crystal	symmetry	system	method	remark	result	expt.
ScNiAl	#157	neutral nickel-site vacancy (VNi) (9-fold site), 27-atom cell, from the pure elements	MACE-MPA-0 (machine-learned potential)	-	formation energy 1.51 eV	-
Ag2ZnSnS4	#121	-	vdW-DF-cx	-	elastic constant C44 22.64 GPa; Poisson's ratio (Hill average) 0.382; longitudinal speed of sound in a polycrystal 4.211 km/s; transverse speed of sound in a polycrystal 1.843 km/s; elastic Debye temperature 217.7 K	-
RuNi4	Immm	(001) surface, 18.6 Å film	r²SCAN-L	-	density of states within about 0.2 eV of the Fermi level 1.459 states/eV per atom	-
HfZr2Pt4Sb4	#42	rhodium substitutional on platinum (RhPt), 1 in 12	r²SCAN	-	lattice constant a 8.987 Å; lattice constant b 8.987 Å; lattice constant c 12.56 Å; mean distance from the doped site to its 7 nearest neighbours 2.687 Å; change in volume per atom -0.244 %	-
Mg2In5Bi	Pbam	(100) surface, 16.9 Å film	HSE	doubtful: the cells may differ in a second way, such as a distortion that only some of them made, so their differences needn't come from the stated change	work function 3.99 eV	-
Ag6SiSO8	I41/amd	Au substituting for Ag (4-fold site), 1 in 12	r²SCAN	-	lattice constant a 6.925 Å; lattice constant c 18.08 Å; mean distance from the doped site to its 4 nearest neighbours 2.568 Å; change in volume per atom -0.089 %	-
TiMoS3Te	#156	bismuth substitutional on molybdenum (BiMo) (next to 6 S), 1 in 6	r²SCAN+D3(BJ)	-	density of states within about 0.4 eV of the Fermi level 0.418 states/eV per atom	-
Ti2Ta	-	(10-11) film, about 9 Å thick, with Sc for the outermost Ti	HSE	-	work function 3.74 eV	-
cryolite-type Na3ScF6	-	titanium substitutional on scandium (TiSc), 1 in 4	BLYP	doubtful: it includes the strain energy of another functional's geometry	substitution energy 2.50 eV	-
Ga2O3	Pbcn	(100) surface, 3.7 Å film	HISS	doubtful: it includes the strain energy of another functional's geometry	surface energy 1.39 J/m2	-
(100)-oriented ordered Mg0.75Zn0.25O surface	#129	6.0 Å film	PBEsol+D3(BJ)	-	electron affinity 3.01 eV	-
Ta7Cr6	-	film, in (10-11) orientation,, about 8 Å thick, with W for the outermost Cr	GGA-PBEsol	-	mean distance to the nearest neighbour 2.514 Å; height between the outermost atoms 7.802 Å; distance from a replaced site to the nearest atom of the rest of the film 2.604 Å	-
Ta3VCr2Co2	#107	-	RPA@PBEsol	doubtful: it includes the strain energy of another functional's geometry	energy of mixing from Ta2CrCo and V2CrCo in the P4/mmm structure 3.624 meV/atom	-
Pd2Te2SeS	#4	-	LDA	-	density of states within about 0.4 eV of the Fermi level 0.435 states/eV per atom	-
MgWO4	#88	-	GGA-PBEsol	-	mean electronic relative permittivity 4.434; long-wavelength refractive index (mean over directions) 2.106; birefringence (extraordinary less ordinary index) 0.036	MgWO4 (P2/c): refractive index = 2.0478 (at 633 nm, middle principal value, prism coupler)
(110)-oriented MgPt2Al surface	#123	10.2 Å film	PET-OMat-S (machine-learned potential)	-	surface energy 1.32 J/m2	-